When a neutral Mo vacancy defect (Vac_{Mo}) in orthorhombic Zr2MoGe6 in C222 (36-atom cell, μ_i = μ_i(pure element)) is calculated with DFT-LDA (remark: doubtful: it includes the strain energy of another functional's geometry), the defect formation energy is 2.48 eV.
When a sheet of monoclinic ZrSe2I2 in C2/m (4L) is calculated with HSE06+D3, the mean distance to the nearest neighbour is 2.649 Å, the height between the outermost atoms is 25.88 Å and the mean spacing of the layers is 7.207 Å.
We ran r2SCAN meta-GGA on the (100) surface plane of tetragonal SrMg2PtGa in I4mm (d_slab = 6.6 Å) and found that its calculated band gap is 0.00 eV.
When substitutional Cu on the Pt site (Cu_{Pt}) in tetragonal Cs2PtCl4 in P4/mmm (1/4 substitution) is calculated with r²SCAN+D3(BJ)-ATM, the net spin moment of the cell is 1 μB and the largest spin moment on one atom is 0.554 μB.
When substitutional Sn on the Se site (Sn_{Se}) in 2H-WSe2 (1/16 substitution) is calculated with r²SCAN+rVV10, the calculated widest gap near the Fermi level is 0.564 eV and the calculated gap between filled and empty levels is 0.000 eV. When undoped WSe2 (P63/mmc) is measured, the band gap is 1.2 eV (indirect).
When a sheet of trigonal InSiTe3 in P-31m (thickness 1 layer) is calculated with HSE06+D3, the mean distance to the nearest neighbour is 2.562 Å, the height between the outermost atoms is 3.774 Å and the lattice constant a is 7.053 Å.
We ran SevenNet-0+D3(BJ) (machine-learned potential) on a neutral Cl vacancy defect (Vac_{Cl}) (site 3 of 3) in monoclinic C3Se2Cl4 in P2_1/m (36-atom cell, μ_i = μ_i(pure element)) and found that its defect formation energy is 2.64 eV.
When cubic MoCu3Te4 in P-43m is calculated with HSE06 hybrid DFT, the density of states within about 0.4 eV of the Fermi level is 0.592 states/eV per atom.
We ran r²SCAN+SOC on a neutral interstitial N atom (N_{i}) in hexagonal Zr10In3Bi3 in P-62m (32-atom cell, μ_i = μ_i(pure element)) (remark: doubtful: it includes the strain energy of another functional's geometry) and found that its defect formation energy is -3.93 eV.
When a neutral Se vacancy defect (Vac_{Se}) (3-fold site) in triclinic Ba2Ag2Se3 in P-1 (28-atom simulation cell) is calculated with HSE06 hybrid DFT, the calculated widest gap near the Fermi level is 1.944 eV and the calculated gap between filled and empty levels is 1.944 eV.
When substitutional B on the Al site (B_{Al}) in chalcopyrite AgAlS2 (1/10 substitution) is calculated with r2SCAN meta-GGA, the substitution energy is 2.54 eV.
We ran r2SCAN meta-GGA on a (110) film of BaZn (thickness t ≈ 11 Å) and found that its work function is 2.44 eV.
When substitutional As on the P site (As_{P}) in rhombohedral Sn3PO4F3 in R3 (1/4 substitution) is calculated with MACE-MPA-0 (machine-learned potential), the substitution energy is 3.75 eV.
When tetragonal TaP in I4_1md is calculated with PET-OMat-S (machine-learned potential), the volume is 15.9 Å³/atom.
When cubic AgSnBi in F-43m is calculated with TM, the density of states within about 0.4 eV of the Fermi level is 0.395 states/eV per atom.
When cubic V in Pm-3n is calculated with DFT (PBEsol), the volume is 13.2 Å³/atom. As measured, V (Im-3m) has a volume of 13.73 Å³/atom (diffraction).